First-principles data

* Pd$_{4}$NiIn$_{5}$ (P4/mmm, tetragonal): DFT-LDA electronic DOS in a window of about ±0.2 eV centered on the Fermi energy 0.369 states/eV per atom
* FeCoNi$_{2}$ (11-20) surface (P-3m1, trigonal), film thickness 7.4 Å: GGA-PBEsol electronic DOS in a window of about ±0.2 eV centered on the Fermi energy 1.192 states/eV per atom, spin polarization near the Fermi level -74.93 %, maximum site-projected spin moment 2.921 μB
* CuAgB$_{2}$S$_{4}$ (I-4, tetragonal): GGA-PBEsol incompressibility 115 GPa
* Rb2PoBr6 (Fm-3m), (111) surface, 18.7 Å film: HSE calculated band-gap energy 3.43 eV
* LaPt$_{2}$PdSi$_{2}$ (C2/m, monoclinic), Ir$_{Pt}$ defect, site fraction 1/8: r²SCAN electronic DOS in a window of about ±0.4 eV centered on the Fermi energy 0.355 states/eV per atom
* Ta$_{2}$Mo$_{3}$S$_{5}$Se$_{5}$ (Cm, monoclinic), two-dimensional structure, 2-layer: HISS calculated band-gap energy 0.00 eV
* TiCo (Pm-3m): r²SCAN electronic DOS in a window of about ±0.4 eV centered on the Fermi energy 0.647 states/eV per atom, spin polarization near the Fermi level 63.16 %, maximum site-projected spin moment 1.286 μB
* ScGaAl, (001) thin film, thickness: approx. 8 Å, indexing: ordered cell, substitution: In for outermost Ga: GGA-PBEsol mean distance to the closest neighbouring atom 2.683 Å, vertical distance between the top and bottom atoms 7.154 Å, substituent–host nearest-neighbor distance in the film 2.749 Å
* ScBiO4 (P2/c), (001) surface, 5.3 Å film: HSE calculated min. direct gap 2.401 eV
* Na2HgSe2 (I4/mmm), Pb substituting for Na, 1 in 10: DFT-LDA net magnetic moment of the simulation cell (spin only) 0.926 μB, maximum site-projected spin moment 0.388 μB
* K$_{3}$CrO$_{8}$ (I-42m, tetragonal), Ba$_{K}$ defect (12-fold site), site fraction 1/6: GGA-PBEsol substitution energy E$_{sub}$ -1.31 eV
* AlPSiS (P3m1), sheet, 3 layers: HLE16 m$_{e}$* 0.40 m_e
* Rh$_{4}$LiSn$_{7}$ (Imma, orthorhombic), widely separated impurity pair: r²SCAN electronic DOS in a window of about ±0.4 eV centered on the Fermi energy 0.394 states/eV per atom
* Zn3Si3WO12 (R3), Hg substituting for Zn, 1 in 6: optB88-vdW (remark: doubtful: it includes the strain energy of another functional's geometry) substitution energy E$_{sub}$ 2.75 eV
* Ba$_{8}$ZnGa$_{2}$ (110) surface (C2/m, monoclinic), film thickness 11.0 Å: r²SCAN γ$_{surf}$ 0.44 J m⁻²
* Ge$_{5}$Si (P2/m, monoclinic), neutral Si$_{i}$ defect, 72-atom simulation cell, Si-rich chemical potentials: HSE (remark: doubtful: it includes the strain energy of another functional's geometry) energy of formation 4.42 eV
* InGa$_{5}$Se$_{5}$S (Cm, monoclinic), two-dimensional structure, 1-layer: PET-MAD-S 1.6+D3(BJ) (machine-learned potential) enthalpy of formation -0.64 eV/atom
* Ti$_{2}$Ru$_{3}$RhAl$_{2}$ (Pmm2, orthorhombic), Ni$_{Ru}$ defect (next to 2 Al, 2 Rh, 4 Ru and 6 Ti), site fraction 1/12: HSE electronic DOS in a window of about ±0.4 eV centered on the Fermi energy 0.188 states/eV per atom
* KScSe$_{2}$ (R-3m, rhombohedral), neutral H$_{i}$ defect, 28-atom supercell, referenced to the pure elements: r²SCAN energy of formation 1.91 eV
* TiAg$_{3}$Zn$_{12}$ (P4/mmm, tetragonal), Cd$_{Ag}$ defect (site 1 of 2), site fraction 1/6: SG4 electronic DOS in a window of about ±0.4 eV centered on the Fermi energy 0.318 states/eV per atom
* low-cristobalite AlPO4 (C2221): PET-OMAD-S (machine-learned potential) volume per atom 15.4 A^3/atom; vs measured: AlPO4 (P3221): volume 12.88 Å³/atom (298 K, diffraction)
* HfTaSe$_{4}$ (P-1, triclinic): r2SCAN+rVV10 electronic DOS in a window of about ±0.4 eV centered on the Fermi energy 0.367 states/eV per atom
* Zr$_{2}$PtGa$_{2}$ (P4/mbm, tetragonal), vanadium substitutional on Zr, site fraction 1/12: HSE (remark: doubtful) net magnetic moment of the simulation cell (spin only) 1.454 μB
* TaNb$_{3}$W$_{3}$Mo (R3m, rhombohedral), neutral Mo$_{Nb}$ defect (next to 6 Nb and 2 W), 32-atom supercell, referenced to the pure elements: MS-B86bl (remark: doubtful: it includes the strain energy of another functional's geometry) energy of formation -0.23 eV